Calculated properties

- Au<sub>4</sub>CaP<sub>2</sub> (space group R-3m, No. 166): r²SCAN (remark: without LO-TO splitting) top zone-centre optical mode 226 cm⁻¹
- Ag<sub>3</sub>CaGa<sub>2</sub> (space group P6/mmm, No. 191): PET-OMat-S (machine-learned potential) (remark: without LO-TO splitting) top zone-centre optical mode 192 cm⁻¹
- Al<sub>2</sub>Bi<sub>3</sub>Ga<sub>3</sub>P<sub>2</sub> (space group R3m, No. 160): PBEsol (remark: without LO-TO splitting) top zone-centre optical mode 342 cm⁻¹
- galena (PbS) (space group Fm-3m): r²SCAN (remark: without LO-TO splitting) top zone-centre optical mode 41 cm⁻¹; vs lab value: highest zone-centre phonon 65 cm⁻¹ (at 300 K)